Measurements on unstrained C (diamond) find a smallest direct gap of 7.3 eV (E0' transition). We ran GW (G0W0@PBE) on hexagonal diamond (carbon) (-2% (0001) biaxial strain) and found that its calculated minimum direct band gap is 6.599 eV.
Experiment gives AlGa2N3 (alloy, P63mc) a band gap of 4.09 eV (film, photoluminescence peak). We ran GGA-PBE on AlGa₂N₃ (space group I-4m2) and found that its calculated minimum direct band gap is 2.250 eV.